First-principles data

- Ba₂Al₂Br (space group P6₃/mmc): r2SCAN+rVV10 enthalpy of formation -1.01 eV per atom
- Hg₃ZrSe₂Br₆ (space group P2₁/c): r2SCAN+rVV10 volume 29.7 Å³/atom [lab value: volume 29.88 Å³/atom (diffraction)]
- Sc₄C₃ (space group I4̄3d): a photodiode's simulation (drift-diffusion, with HSE06's gap and carriers and r2SCAN+rVV10's spectrum) photodiode 3 dB bandwidth 48.44 GHz, bandwidth-efficiency product 48.34 GHz, saturation photocurrent per unit area 30032.3 A/cm², QE (λ = 850 nm) 100 %
- LaHBr2 (space group P63/mmc): strained cells' stresses (r2SCAN+rVV10) longitudinal elastic constant cl (input to AMSET) 47 GPa